{"formula": "BSi2As", "sg": "I-42d, no. 122", "case": "pressure: 1.5 GPa", "xc": "r2SCAN+D4", "mean atomic volume [A^3/atom]": 15.9}
{"formula": "SnGe3SeTe3", "sg": "R3m, no. 160", "xc": "LDA", "mean atomic volume [A^3/atom]": 25.8}
{"formula": "Sn7Se2Te5", "sg": "C2/m, no. 12", "xc": "GGA-PBEsol", "mean atomic volume [A^3/atom]": 29.7}
{"formula": "Zn3Cd3SeTe5", "sg": "P3m1, no. 156", "case": "pressure: 1.5 GPa", "xc": "LDA", "mean atomic volume [A^3/atom]": 27.9}
{"formula": "InAgPdCo", "sg": "Pmmm, no. 47", "xc": "GGA-PBEsol", "remark": "doubtful: it relaxed to a cell whose proportions differ from the given one's by over 8%", "mean atomic volume [A^3/atom]": 15.3}
{"formula": "B5N4P", "sg": "Imm2", "xc": "PET-OMAD-S (machine-learned potential)", "mean atomic volume [A^3/atom]": 6.9}
{"formula": "CdRbP", "sg": "P4/nmm, no. 129", "xc": "r²SCAN", "mean atomic volume [A^3/atom]": 27.7}
{"formula": "RhRuMgSi", "sg": "F-43m, no. 216", "xc": "SCAN", "mean atomic volume [A^3/atom]": 12.9}
{"formula": "Al3Zn2Mg", "sg": "P2/m, no. 10", "xc": "HSE", "mean atomic volume [A^3/atom]": 16.9}
{"formula": "Cd3CaF8", "sg": "Pm-3m, no. 221", "xc": "HSE", "mean atomic volume [A^3/atom]": 13.4}
{"formula": "Ge4SSe2Te", "sg": "Cmmm, no. 65", "xc": "r²SCAN", "mean atomic volume [A^3/atom]": 22.6}
{"formula": "AuBa", "sg": "P6_3/mmc, no. 194", "xc": "PET-OMAD-S (machine-learned potential)", "mean atomic volume [A^3/atom]": 33.3, "experimental value": "AuBa (Pnma): volume 32.83 Å³/atom (diffraction)"}
{"formula": "Al4NP3", "sg": "Amm2, no. 38", "xc": "r2SCAN+rVV10", "mean atomic volume [A^3/atom]": 17.5}
{"formula": "Zr2Mg3", "sg": "R-3m, no. 166", "case": "biaxial ε∥ = +3%, (0001) plane", "xc": "PET-MAD-S 1.6 (machine-learned potential)", "mean atomic volume [A^3/atom]": 24.4}
{"formula": "chalcopyrite AGSe", "xc": "PET-OMAD-S (machine-learned potential)", "mean atomic volume [A^3/atom]": 24.3, "experimental value": "volume 24.26 Å³/atom (diffraction)"}
{"formula": "MgCd2S3", "sg": "I-4m2", "case": "+1% uniaxial strain along [001]", "xc": "PET-OMAD-S (machine-learned potential)", "mean atomic volume [A^3/atom]": 24.0}